DFT results

With DFT (LDA), we obtain for LiYCu4 intermetallic (F-43m) a bulk modulus of 118 GPa.
Calculations on ordered Ga0.5Al0.5Sb (F-43m) with MACE-MPA-0 (machine-learned potential) yield a bulk modulus of 52 GPa.
With PET-OMAD-S (machine-learned potential), we obtain for aluminum oxide (Al2O3) (Fdd2) a bulk modulus of 209 GPa. In experiments on Al2O3 (R-3c), the bulk modulus is 239 GPa (powder, X-ray diffraction under hydrostatic compression).
With DFT-PBEsol, we obtain for ordered InP0.5As0.5 (P-4m2) a bulk modulus of 59 GPa.
Calculations on titanium palladium sulfide (TiPdS4) (P2/m) with rVV10 yield a bulk modulus of 43 GPa.
Calculations on Fe4CoPtNi2 intermetallic (P4/mmm) with EAM (force field) yield a bulk modulus of 156 GPa.
Calculations on ordered Cs0.5Rb0.5Au (Fm-3m) with PET-OMAD-S (machine-learned potential) yield a bulk modulus of 16 GPa.
With PET-OMAD-S (machine-learned potential), we obtain for MgPb3S2Se2 (Cm) a bulk modulus of 52 GPa.
With MACE-MPA-0 (machine-learned potential), we obtain for Ti12Zn2TlSn (P-6m2) a bulk modulus of 112 GPa.
Calculations on rhombohedral Bi (R-3m) with MACE-MPA-0 (machine-learned potential) yield a bulk modulus of 31 GPa. Measurements on it find a bulk modulus of 30 GPa.
Calculations on lanthanum indium boride (La3InB) (Pm-3m) with PET-OMat-S (machine-learned potential) yield a bulk modulus of 43 GPa.
With optB88-vdW, we obtain for cubic perovskite PbSnO3 a bulk modulus of 135 GPa.